Computed values

With r2SCAN+rVV10, we obtain for Lu₂AgHg [Fm-3m] a V/N of 22 A^3/atom. Calculations on InSbS₄ [P2/m] with vdW-DF3-opt2 yield a V/N of 23 A^3/atom. With r2SCANh, we obtain for CuGaSnS4 [I-4] a V/N of 22 A^3/atom. When BaLa2PtO5 (P4/mbm) is measured, the volume is 15.73 Å³/atom (diffraction). Calculations on BaLa₂PtO₅ [P4/mbm] with r2SCAN yield a V/N of 16 A^3/atom. With r2SCAN, we obtain for Ba2MgSn6 [P-3m1] a V/N of 30 A^3/atom. In experiments on La2Fe2S5 (Cmc21), the volume is 20.85 Å³/atom (diffraction). With r2SCAN, we obtain for La2Fe2S5 [Cmc21] a V/N of 21 A^3/atom. Measurements on HoAlO3 (Pnma) find a volume of 10.16 Å³/atom (diffraction). With r2SCAN+rVV10, we obtain for holmium aluminate perovskite a V/N of 10 A^3/atom. Calculations on MgCd₂O₃ [P-3m1] with HSE06 yield a V/N of 12 A^3/atom. With r2SCAN, we obtain for Mg₄ZnSe₅ [Cmc2₁] a V/N of 25 A^3/atom. With r2SCAN+U, we obtain for Zn₄CoO₅ [P3m1] a V/N of 12 A^3/atom. With r2SCAN+rVV10, we obtain for PdTe5 [P2/m] a V/N of 29 A^3/atom. In experiments on CaMoO4 (I41/a), the volume is 12.98 Å³/atom (diffraction). With PBE0, we obtain for scheelite-type calcium molybdate a V/N of 13 A^3/atom. Calculations on Ni₂ZnSi₂ [P-3m1] with r2SCAN yield a V/N of 12 A^3/atom. Calculations on Zr4CuZn [P4/mcc] with r2SCAN yield a V/N of 19 A^3/atom. In the lab, TiGe2 (Fddd) shows a volume of 15.97 Å³/atom (diffraction). Calculations on ZrSi2-type titanium digermanide with r2SCAN yield a V/N of 16 A^3/atom. In the lab, Ag2SiO3 (P212121) shows a volume of 13.35 Å³/atom (diffraction). Calculations on silver metasilicate [P2₁2₁2₁] with r2SCAN yield a V/N of 13 A^3/atom. Experimentally, Li2BaMg2Si2 (R-3m) has a volume of 22.52 Å³/atom (293 K, diffraction). With r2SCAN+rVV10, we obtain for Li₂BaMg₂Si₂ [R-3m] a V/N of 22 A^3/atom. With r2SCAN+rVV10, we obtain for Ba₃Sn₂ [P4₃2₁2] a V/N of 39 A^3/atom. Calculations on Pt3Sb2 [Ibam] with optB86b-vdW yield a V/N of 19 A^3/atom. With r2SCAN, we obtain for Tm6Pd2Al [Immm] a V/N of 25 A^3/atom. Calculations on BaSeO3 [P21/m] with r2SCAN+rVV10 yield a V/N of 17 A^3/atom. With HSE06+D3, we obtain for ScInTe₃ [Cmc2₁] a V/N of 30 A^3/atom. Calculations on Ba4InO [Cmcm] with vdW-DF-cx yield a V/N of 35 A^3/atom. Calculations on MgZn₂Se₃ [Cmc2₁] with r2SCAN yield a V/N of 24 A^3/atom.